Relaxed structures from a DFT study of BAs (F-43m) with Be on 3.12% of the B sites (1.1×10²¹ cm⁻³); periodic array of neutral dopants, at the undoped r2SCAN lattice

They can include metastable forms, forms that only their symmetry keeps from distorting, and reference structures, such as a clean host or a free molecule. Many lattices were held, and may come from another functional.

A doped cell (32 As, 31 B and 1 Be atoms), relaxed in r2SCAN on the undoped crystal's lattice:
64
Lattice="9.5689 0 0 0 9.5689 0 0 0 9.5689" pbc="T T T"
B 2.406 2.403 0.012
B 7.165 7.162 0.012
As 1.232 1.228 1.229
As 5.987 1.192 1.193
As 3.598 3.595 1.192
As 8.376 3.582 1.193
As 1.195 5.983 1.193
As 5.974 5.97 1.192
As 8.34 8.336 1.229
As 3.585 8.373 1.193
B 2.406 0.012 2.404
B 0.015 2.403 2.403
B 4.787 2.389 2.389
B 2.392 4.784 2.389
B 7.18 4.781 2.389
B 4.785 7.176 2.389
B 9.556 7.162 2.404
B 7.166 9.553 2.403
As 3.598 1.192 3.595
As 8.376 1.192 3.582
As 1.195 3.594 3.595
As 5.983 3.585 3.585
As 3.588 5.98 3.586
As 8.376 5.97 3.595
As 1.195 8.373 3.583
As 5.974 8.373 3.595
B 2.392 2.389 4.784
B 7.18 2.389 4.782
B 0.002 4.782 4.783
B 4.786 4.783 4.783
B 2.392 7.176 4.782
B 7.18 7.176 4.784
B 0.001 9.567 4.783
B 4.786 9.567 4.783
As 1.195 1.192 5.984
As 5.974 1.192 5.971
As 3.588 3.585 5.981
As 8.377 3.595 5.971
As 1.195 5.97 5.971
As 5.983 5.98 5.981
As 3.598 8.373 5.971
As 8.376 8.373 5.984
B 7.165 0.012 7.163
B 4.785 2.389 7.177
B 9.556 2.403 7.163
B 2.392 4.781 7.177
B 7.18 4.784 7.177
B 0.015 7.162 7.162
B 4.787 7.176 7.177
B 2.406 9.553 7.163
As 8.34 1.228 8.337
As 1.232 8.337 8.337
As 3.585 1.192 8.374
As 1.195 3.582 8.374
As 5.974 3.594 8.374
As 3.598 5.97 8.374
As 8.376 5.983 8.374
As 5.986 8.373 8.374
B 7.165 2.403 9.553
B 0.001 4.783 9.568
B 4.786 4.782 9.567
B 2.406 7.162 9.554
Be 0.001 9.567 9.567
B 4.786 9.567 9.568
